Computed values

LuIn₃ [Pm3̄m] | DFT-r2SCAN | near-Fermi-level density of states (DOS, window half-width ≈ 0.2 eV) 0.413 states/eV per atom
rutile ZnF₂ [P4₂/mnm], substitutional gold impurity at the zinc site (AuZn), 1 in 8 | DFT-PBEsol | net spin magnetisation per cell 1 μ_B | maximum site-projected spin moment 0.626 μ_B
ordered AlP₀.₅As₀.₅ [P3m1] | DFT-r2SCAN | lattice parameter a 3.935 Å | c-axis lattice parameter 19.42 Å
In₂GaAs₃ [P3m1], substitutional tellurium impurity at the arsenic site (TeAs) (site 3 of 6), 5.56% Te | DFT-PBE | theoretical gap between the highest occupied and lowest unoccupied levels 0.000 eV
AgLiCl2 [R-3m] | DFT-PBEsol | lattice parameter a 3.720 Å | c-axis lattice parameter 18.47 Å | volumetric mass density 4.179 g/cm^3 | mean nearest-neighbour (NN) spacing 2.608 Å | shortest interatomic distance 2.571 Å
fcc Pt | DFT-PBE (remark: doubtful) | near-Fermi-level density of states (DOS, window half-width ≈ 0.4 eV) 1.564 states/eV per atom
AgTaS3 [Cmcm], P substituting for S (4-fold site), 5.56% P | optB88-vdW (remark: doubtful) | near-Fermi-level density of states (DOS, window half-width ≈ 0.4 eV) 0.146 states/eV per atom
NaAlO2 [Pna21], (010) surface, 3.5 Å film | DFT-PBEsol | ionization potential 5.36 eV
Na8TiSiO8 [P1] | DFT-HSE06 (remark: doubtful: it includes the strain energy of another functional's geometry) | mixing energy relative to Na₄SiO₄ and Na₄TiO₄ in the P1̄ structure 4.323 meV per atom
ordered In₀.₅Ga₀.₅N(100) surface [Pmn2₁], 5.0 Å film | RPBE | CBM depth below vacuum 4.24 eV
ordered GeS₀.₅Te₀.₅(010) surface [Cm], 4.0 Å film | DFT-r2SCAN | CBM depth below vacuum 3.97 eV
Hf₃InN₄ [Pm3̄m], neutral missing nitrogen atom (VN) (next to 6 Hf), 32-atom cell | DFT-r2SCAN | near-Fermi-level density of states (DOS, window half-width ≈ 0.4 eV) 0.233 states/eV per atom
NiO(001) surface [Fm3̄m], 8.2 Å film | PBEsol+U (remark: doubtful) | theoretical band-gap energy 0.00 eV [observed: bulk NiO (rocksalt (cubic), Fm-3m): band gap 4.3 eV]
Ga₆N₅P [P3m1], substitutional carbon impurity at the nitrogen site (CN) (site 2 of 5), 1 in 15 | DFT-r2SCAN | near-Fermi-level density of states (DOS, window half-width ≈ 0.4 eV) 0.036 states/eV per atom
ordered Ga₀.₈Al₀.₂P₀.₄As₀.₆ [Cm] | PET-OMAD-S (machine-learned potential) | isotropic aggregate VS 2.952 km/s | Debye temperature ΘD from the average sound velocity 350.6 K
ordered In₀.₅Ga₀.₅S(100) surface [Pmn2₁], 9.4 Å film | DFT-r2SCAN | CBM depth below vacuum 4.06 eV
Mo3WSi8 [Immm], (010) surface, 7.9 Å film | DFT-PBEsol | near-Fermi-level density of states (DOS, window half-width ≈ 0.2 eV) 0.501 states/eV per atom
ordered Ga₀.₈Al₀.₂As [Cm], neutral missing gallium atom (VGa) (site 3 of 4), 30-atom cell, from the pure elements | DFT-PBE | ΔEf 3.42 eV
MgGeNSb [P3m1], neutral interstitial nitrogen (Nᵢ), 36-atom cell, from the pure elements | DFT-PBEsol | ΔEf 0.86 eV
WMoN [I-4m2], (100) surface, 8.5 Å film | DFT-PBEsol | mean nearest-neighbour (NN) spacing 2.071 Å | geometric slab thickness excluding atomic radii 6.710 Å | shortest interatomic distance 2.000 Å
Ca2HfZrS6 [R3] | HSE06@PBE | theoretical largest gap near EF 2.704 eV | theoretical gap between the highest occupied and lowest unoccupied levels 2.704 eV
Ti₂CrN₃(010) surface [Immm], 8.3 Å film | DFT-r2SCAN | specific surface energy 1.28 J/m^2
ordered Ta₀.₅Nb₀.₅As₀.₅P₀.₅ [Cm], neutral missing niobium atom (VNb) (next to 4 As and 2 P), 36-atom cell | DFT-PBEsol | average outward relaxation of the first-neighbor shell around the defect -0.068 Å | maximum host-atom displacement 0.142 Å
La₂AlRu₃ [R3̄m] | PET-OMat-S (machine-learned potential) | highest Γ-point phonon frequency of the simulation cell 318.7 cm⁻¹ | mixing energy relative to LaRu₂ and LaAl₂ in the Fd3̄m structure -98.14 meV per atom
TlSbSn₂O₆(010) surface [Amm2], 8.6 Å film | optB88-vdW (remark: doubtful: it includes the strain energy of another functional's geometry) | specific surface energy 0.91 J/m^2
LaScGe [I4/mmm] | DFT-PBEsol | near-Fermi-level density of states (DOS, window half-width ≈ 0.2 eV) 1.280 states/eV per atom
SnSe₂(110) surface [I4̄2d], 10.2 Å film | PW91 | theoretical lowest direct band-gap energy E_dir 1.112 eV [observed: bulk SnSe2 (P-3m1): smallest direct gap 1.62 eV (optical measurement)]
FePdSn3Pb [C2] | DFT-PBE | magnetic moment 0.25 Bohr magnetons per atom
NaCl-type BaS, neutral oxygen in an interstitial position (Oᵢ), 32-atom cell, S-rich | DFT-PBEsol | ΔEf -1.07 eV
LaPt5 [P6/mmm] | DFT-PBEsol | formation energy per atom -0.74 eV/atom
V₂Mn(0001) surface [P3̄m1], 7.8 Å film | DFT-PBE (remark: doubtful) | near-Fermi-level density of states (DOS, window half-width ≈ 0.2 eV) 1.065 states/eV per atom
Cd3S2Se [P3m1], neutral Cd-on-Se antisite, 24-atom cell | HSE06@PBE | theoretical largest gap near EF 1.845 eV